compound & symmetry & case & method & remark & E_form [eV per atom] & experiment \\
\hline
AlB3N2P2 & Cm & - & vdW-DF2 & doubtful: it includes the strain energy of another functional's geometry & -0.58 & - \\
cubic Y₂O₃ & - & - & PBE & - & -3.58 & formation enthalpy = -1905.3 kJ/mol (298 K) \\
HfRuPtSi2 & I-4m2 & - & rSCAN & doubtful: it includes the strain energy of another functional's geometry & -0.82 & - \\
Y₂LuScO₆ & No. 187 & - & SevenNet-l3i5 (machine-learned potential) & - & -3.54 & - \\
TaReS2Se2 & P3m1 & - & LDA & doubtful: it includes the strain energy of another functional's geometry & -0.69 & - \\
MoFeGa₂Ge₂ & No. 115 & - & LDA & - & -0.08 & - \\
HgBe₂S₃ & No. 186 & - & RPBE & - & -0.66 & - \\
HfZr₂TiO₈ & No. 3 & P2 configuration, 25% heteroatomic pairs & PBEsol & - & -3.44 & - \\
Ir₃PtNiSi₅ & No. 99 & - & PBE & - & -0.27 & - \\
Ba₂TaRuO₆ & No. 123 & - & MACE-MPA-0 (machine-learned potential) & - & -2.55 & - \\
Cd₃HgZn₂Se₆ & No. 8 & - & PET-OMAD-S (machine-learned potential) & - & -0.52 & - \\
Sr₂NCl & No. 166 & - & PBE & - & -1.42 & - \\
HfZrSnS₆ & No. 156 & - & PBEsol & doubtful: it includes the strain energy of another functional's geometry & -0.94 & - \\
BaNCSCl & P21/m & - & SevenNet-l3i5 (machine-learned potential) & - & -1.17 & - \\
Ti2PdCoSi4 & Pm & - & MS2 & doubtful: it includes the strain energy of another functional's geometry & -0.36 & - \\
HfTi3Si8 & C222 & - & PET-MAD-S 1.6 (machine-learned potential) & - & -0.50 & - \\
In₂TeS & No. 8 & - & LDA & doubtful: it includes the strain energy of another functional's geometry & -0.36 & - \\
GeSi₂C₃ & No. 186 & - & PET-MAD-S 1.6 (machine-learned potential) & - & -0.10 & - \\
PdPtNi₂Si₄ & No. 6 & - & SevenNet-l3i5 (machine-learned potential) & - & -0.54 & - \\
Mg₁₄ZnIn & No. 38 & - & revTPSS & doubtful: it includes the strain energy of another functional's geometry & -0.01 & - \\
AgHg₂InSe₄ & No. 8 & - & MACE-MPA-0 (machine-learned potential) & - & -0.31 & - \\
tetragonal NaNbO₃ & No. 127 & - & PBEsol & - & -2.60 & NaNbO3 (orthorhombic, Pbcm): formation enthalpy = -1287 kJ/mol (298 K) \\
In₃Al₂Sb₅ & No. 5 & - & PBE+D3(BJ) & doubtful: it includes the strain energy of another functional's geometry & -0.06 & - \\
Mn₄CoVO₈ & No. 2 & - & PBE+U & - & -2.04 & - \\
Sr₂TiTaO₆ & No. 123 & - & r2SCAN & doubtful: it includes the strain energy of another functional's geometry & -3.36 & - \\
Re6SnGeC2 & P4/mmm & - & PBEsol & - & 0.51 & - \\
RbAlF₄ & No. 123 & - & r2SCAN & - & -3.68 & - \\
InNbO₄ & No. 65 & - & PBE & - & -2.18 & - \\
TiCo & Pm-3m & - & revTPSS & doubtful: it includes the strain energy of another functional's geometry & -0.41 & formation enthalpy = -82.6 kJ/mol (298 K, direct synthesis calorimetry) \\
Ga3Al3Bi2N4 & Cm & - & PBEsol & - & -0.38 & - \\
Sc₂Os₂O₇ & No. 227 & - & SCAN & doubtful: it includes the strain energy of another functional's geometry & -2.23 & - \\
ZrTa₂Nb₂N₅ & No. 166 & - & vdW-DF-cx & - & -1.52 & - \\